Simulation summary

| Formula | Space group | Method | Remark | Volume [Å³ per atom] | observed |
|---|---|---|---|---|---|
| CoInSn | P4/mbm | r²SCAN | - | 18 | - |
| Ag2ZnSiS2Te2 | Fmm2 | GGA-PBEsol | - | 24 | - |
| Mg2AgGaSe4 | I-42m | PET-OMat-S (machine-learned potential) | - | 26 | - |
| AuAg6Zn2 | C2/m | r²SCAN | - | 17 | - |
| mercuric sulfide | Pmmn | GGA-PBEsol | - | 28 | HgS (F-43m): volume 25.05 Å³/atom (diffraction) |
| MnNi5 | Cmmm | MEAM (force field) | - | 11 | - |
| Rb4Cu3AuO8 | Cm | r²SCAN | - | 20 | - |
| HfTa4C2N2 | C2/m | PET-OMAD-S (machine-learned potential) | - | 12 | - |
| PbSn5Se2S4 | C2 | GGA-PBEsol | - | 25 | - |
| PtCu6 | P-1 | MACE-MPA-0 (machine-learned potential) | - | 13 | - |
| MnCo4Al3 | R-3m | SevenNet-0 (machine-learned potential) | - | 12 | - |
| Zr3ZnIn2 | P4/mmm | r²SCAN | - | 21 | - |
| Rb2CdSnCl6 | R-3 | GGA-PBEsol | - | 29 | - |
| HfMoSn2Se8 | C2/m | rVV10 | not the ground state | 26 | - |
| BaPtGaPbGe | Aem2 | HSE | - | 24 | - |
| Pt3ZnSb2 | Cmcm | HSE12+SOC | - | 19 | - |
| platinum digermanide | Pnnm | GGA-PBEsol | - | 17 | volume 17.39 Å³/atom (diffraction) |
| LaPt2Zn2 | I4/mmm | GGA-PBEsol | - | 19 | - |
| Ta4GaTe2Se2S4 | Imm2 | HSE | - | 23 | - |
| Ni6In2C | Fm-3m | GGA-PBEsol | - | 12 | - |
| Ca5AuZn4 | P4/mmm | r2SCAN+D3(BJ)-ATM | - | 24 | - |
| rhombohedral LaOF | R-3m | PET-OMat-S+D3(BJ) (machine-learned potential) | - | 16 | volume 15.96 Å³/atom (diffraction) |
| K2CuIrH6 | P-3m1 | MACE-MPA-0 (machine-learned potential) | - | 14 | - |
| Ba2SbAs | Cm | r²SCAN | - | 37 | - |